Computed values

HSE06 gives SrAu3 in R-3m a calculated band gap of 0.0 eV.
PET-OMat-S (machine-learned potential) gives AgTl3Te2 in P21/c an energy of formation of -0.3 eV/atom. Experimentally, AgTl3Te2 (P21/c) has a formation enthalpy of -149.1 kJ/mol (298 K, EMF).
B3PW91 predicts that KNaO in P3m1, No. 156 has a volume of 21 Å³/atom.
HSE06 predicts that the (010) facet of Ta2VO6 in C2/m, No. 12 (5.6-Å-thick slab) has a largest spin moment on one atom of 2.415 μB.
PET-OMat-S (machine-learned potential) gives a neutral Au vacancy (next to 8 Au, 1 Ba and 5 Pd) in BaPd5Au7 in C2 (26-atom cell, from the pure elements) a defect formation energy of 0.7 eV.
r²SCAN+rVV10 predicts that the (10-10) facet of K2Mg2Si2O7 in P-31m, No. 162 (13.2-Å-thick slab) has a calculated smallest direct gap of 4.020 eV.
r²SCAN+rVV10 gives the Co_Ni^0 defect in Mo2CoNi in P4/mmm, No. 123 (vs. pure elements, 32 atoms/cell) a defect formation energy of 0.4 eV.
HSE12s gives the (100) facet of SrNiGa3 in I4mm, No. 107 (4.3-Å-thick slab) a calculated band gap of 0.0 eV.
HISS gives the (001) facet of Ca2BiF in P21/c, No. 14 (10.3-Å-thick slab) (remark: doubtful: it includes the strain energy of another functional's geometry) a surface energy of 0.3 J/m2.
rMS-RPBEl gives the (110) facet of CaAu3Sn3 in P21/m, No. 11 (8.0-Å-thick slab) a density of states within about 0.2 eV of the Fermi level of 0.360 states/eV per atom.
r²SCAN+D3(BJ)-ATM predicts that the (110) facet of CaZnSn in F-43m, No. 216 (11.7-Å-thick slab) has a surface energy of 1.0 J/m2.
r2SCAN gives the (0001) facet of Pd3AuBi2Sb6 in R-3, No. 148 (11.1-Å-thick slab) a work function of 4.2 eV.
optB88-vdW gives the (110) facet of Nb3SiN in Cmcm, No. 63 (9.4-Å-thick slab) a density of states within about 0.2 eV of the Fermi level of 0.654 states/eV per atom.
HSE06 predicts that the (11-20) facet of Zr2Pd3NiAl2 in P3m1, No. 156 (10.5-Å-thick slab) has a calculated band gap of 0.0 eV.
r²SCAN+rVV10 gives LaScFe2O6 in R3, No. 146 a largest spin moment on one atom of 4.022 μB.
HSEsol gives Y4Fe4InGa in C2/m a calculated band gap of 0.0 eV.